Computed values

GaScIn2N4 (No. 65) by r2SCAN meta-GGA (remark: without LO-TO splitting) => top zone-centre optical mode 644 cm-1
hexagonal ZrO (No. 189) by r2SCAN meta-GGA (remark: without LO-TO splitting) => top zone-centre optical mode 529 cm-1
LiKMoO4 (No. 82) by DFT-LDA (remark: without LO-TO splitting) => top zone-centre optical mode 920 cm-1
monoclinic HfO2 (No. 14), +1% biaxial strain in the (010) plane by GGA-PBEsol (remark: without LO-TO splitting) => top zone-centre optical mode 766 cm-1 [measured: unstrained HfO2 (P21/c): highest zone-centre phonon = 773 cm⁻¹ (Raman scattering)]